DFT results

Task: estimate the HSE06 result for orthorhombic In<sub>2</sub>AlNP<sub>2</sub> (010) (Imm2) (3.9 Å thick film).
Answer: calculated direct gap E<sub>g</sub>,dir 1.354 eV

Task: estimate the SCAN+rVV10 result for Sb replacing Sn (Sb<sub>Sn</sub>) (site 2 of 3) in trigonal Sn<sub>5</sub>Te<sub>7</sub> (P-3m1) (1/15 substitution) (remark: doubtful: it includes the strain energy of another functional's geometry).
Answer: energy of substitution 0.23 eV

Q: What does r2SCAN give for a neutral Fe-on-Mn antisite in FeMnAl2 (P4/mmm) (32-atom cell) (remark: doubtful)?
A: The D(E) averaged from about 0.4 eV below to about 0.4 eV above E<sub>F</sub> is 0.510 states/eV per atom, the degree of spin polarisation around E<sub>F</sub> is -28.77 %, the net spin magnetisation per cell is 30.96 Bohr magnetons and the largest on-site spin moment is 3.386 Bohr magnetons.

Measurements on ZnS0.2Se0.8 (P63mc) find a band gap of 2.84 eV (nanostructure, UV-vis absorption edge).
Task: estimate the r2SCAN result for tetragonal ordered ZnS<sub>0.2</sub>Se<sub>0.8</sub> (I-4).
Answer: calculated maximum gap around the Fermi energy 2.014 eV and calculated energy gap between occupied and unoccupied states 2.014 eV

Task: estimate the HSE06 result for Sb substituting for Se in Ag3TeSe3Br (R3m) (1 in 12).
Answer: calculated maximum gap around the Fermi energy 1.058 eV, calculated energy gap between occupied and unoccupied states 1.058 eV, net spin magnetisation per cell 1 Bohr magnetons and largest on-site spin moment 0.348 Bohr magnetons

Task: estimate the r2SCAN result for cubic NbIrPb (F-43m).
Answer: arithmetic mean of the Voigt and Reuss shear moduli 60.51 GPa, modulus of elasticity (Hill average) 162.5 GPa, elastic constant C<sub>11</sub> 254.5 GPa, elastic constant C<sub>12</sub> 131.3 GPa, elastic constant C<sub>44</sub> 59.80 GPa and Poisson's ratio (Hill) 0.343

Q: What does r2SCAN give for Co replacing Fe (Co<sub>Fe</sub>) (8-fold site) in monoclinic Fe<sub>3</sub>Ni (P2/m) (8.33% Co doping)?
A: The D(E) averaged from about 0.4 eV below to about 0.4 eV above E<sub>F</sub> is 0.659 states/eV per atom, the degree of spin polarisation around E<sub>F</sub> is -58.65 %, the net spin magnetisation per cell is 35.51 Bohr magnetons and the largest on-site spin moment is 2.907 Bohr magnetons.

In the lab, undoped MgCu2SiS4 (Pmn21) shows a band gap of 3.2 eV (powder, UV/Vis/NIR diffuse reflectance).
Task: estimate the HSE12s result for Ta replacing Cu (Ta<sub>Cu</sub>) in wurtz-stannite MgCu<sub>2</sub>SiS<sub>4</sub> (1/8 substitution).
Answer: calculated maximum gap around the Fermi energy 1.720 eV, calculated energy gap between occupied and unoccupied states 0.586 eV, net spin magnetisation per cell 2 Bohr magnetons and largest on-site spin moment 0.842 Bohr magnetons

Q: What does HSE06 give for hexagonal Hf<sub>3</sub>PdNi<sub>2</sub>Al<sub>3</sub> (10-10) (P-62m) (18.0 Å thick film)?
A: The electron work function is 4.00 eV.

Task: estimate the PBEsol result for As replacing S (As<sub>S</sub>) in trigonal Ba<sub>2</sub>SH<sub>2</sub> (P-3m1) (1/6 substitution).
Answer: energy of substitution 3.33 eV

Task: estimate the r²SCAN+SOC result for tetragonal Rb<sub>2</sub>TeAt<sub>6</sub> (I4/m).
Answer: electron band mass 0.36 mₑ

Task: estimate the r²SCAN+rVV10 result for monoclinic Fe<sub>5</sub>Pd<sub>7</sub> (C2/m).
Answer: D(E) averaged from about 0.4 eV below to about 0.4 eV above E<sub>F</sub> 0.648 states/eV per atom, degree of spin polarisation around E<sub>F</sub> -57.27 % and largest on-site spin moment 3.446 Bohr magnetons

Task: estimate the r2SCAN result for C substituting for N (site 3 of 3) in Hf5NbN6 (P-6m2) (1 in 24).
Answer: D(E) averaged from about 0.4 eV below to about 0.4 eV above E<sub>F</sub> 0.250 states/eV per atom

Task: estimate the PBEsol result for Al replacing Ge (Al<sub>Ge</sub>) (site 2 of 3) in orthorhombic Y<sub>2</sub>AgNi<sub>3</sub>Ge<sub>4</sub> (C222) (1/12 substitution).
Answer: energy of substitution -0.10 eV

Q: What does PBEsol give for a neutral Mn-on-Ge antisite (Mn<sub>Ge</sub>) (site 1 of 3) in hexagonal HfMn<sub>6</sub>Ge<sub>6</sub> (P6/mmm) (39-atom cell, μ<sub>i</sub> = μ<sub>i</sub>(pure element)) (remark: doubtful)?
A: The defect formation enthalpy ΔH<sub>f</sub> is 1.10 eV.

Task: estimate the MS-B86bl result for the (110) surface of NbVRu2 (P4/mmm) (8.2 Å film).
Answer: D(E) averaged from about 0.2 eV below to about 0.2 eV above E<sub>F</sub> 1.005 states/eV per atom